## Ba$_2$ZrNbO$_6$ (P4/mmm)
SevenNet-0 (machine-learned potential) results
bulk modulus: 151 GPa

## Lu$_2$HgS$_4$ (Fd-3m)
GGA-PBEsol results
bulk modulus: 73 GPa

## alpha-Ti (P63/mmc)
r²SCAN results
bulk modulus: 120 GPa
expt.: bulk modulus = 107 GPa (hcp, polycrystal)

## CsReS$_4$ (I4$_1$/amd)
MACE-MPA-0 (machine-learned potential) results
bulk modulus: 13 GPa

## L12 LaPd$_3$
CHGNet 0.3.0 (machine-learned potential) results
bulk modulus: 104 GPa

## CsGaF$_4$ (I-4m2)
GGA-PBE results
bulk modulus: 12 GPa

## α-PbO2 (Pbcn)
r²SCAN results
bulk modulus: 124 GPa
expt.: bulk modulus = 141 GPa (II)

## Co2AlNi (Pmmm)
PET-OMat-S (machine-learned potential) results
bulk modulus: 169 GPa

## InScO$_3$ (Pm-3m)
GGA-PBE results
bulk modulus: 124 GPa

## Ir2Ni6TaSi3 (Pm)
PET-OMat-S (machine-learned potential) results
bulk modulus: 212 GPa

## Mn$_2$SSe (P3m1)
MACE-MPA-0 (machine-learned potential) results
bulk modulus: 40 GPa

## diamond-cubic Ge (Fd-3m)
DFT-LDA results
bulk modulus: 73 GPa
expt.: bulk modulus = 77 GPa (diamond cubic)

## WMo (Cmmm)
PET-MAD-S 1.6 (machine-learned potential) results
bulk modulus: 217 GPa

## orthorhombic tridymite (SiO$_2$) (C222$_1$)
GGA-PBEsol results
bulk modulus: 18 GPa
expt.: SiO2 (amorphous, fused silica): bulk modulus = 37 GPa (approximate value)

## rock-salt PbTe (Fm-3m)
PET-OMat-S (machine-learned potential) results
bulk modulus: 37 GPa
expt.: bulk modulus = 45.6 GPa (rock salt, 0 K, ultrasonic wave velocity in single crystal)

## MnCo$_4$Ni$_3$ (P-4m2)
SevenNet-l3i5 (machine-learned potential) results
bulk modulus: 162 GPa

## ScGaN$_2$ (P4/mmm)
DFT-LDA results
bulk modulus: 224 GPa

## TiSiO$_4$ (F-43m)
PET-OMat-S (machine-learned potential) results
bulk modulus: 112 GPa

## ZnTe (F-43m)
rev-vdW-DF2 results
bulk modulus: 45 GPa
expt.: bulk modulus = 51 GPa

## Ga$_2$AlSb$_3$ (I-4m2)
GGA-PBEsol results
bulk modulus: 53 GPa

## AuAgSc$_2$ (Fm-3m)
optB88-vdW results
bulk modulus: 99 GPa

## Pt$_3$CoGe$_2$Si$_2$ (Pm)
MACE-MPA-0 (machine-learned potential) results
bulk modulus: 173 GPa

## hcp La (P6$_3$/mmc)
GGA-PBE results
bulk modulus: 26 GPa
expt.: La (4-layer polytype, P63/mmc): bulk modulus = 27.9 GPa (CRC handbook value)

## CoNi3Sn4 (R3)
GGA-PBE results
bulk modulus: 102 GPa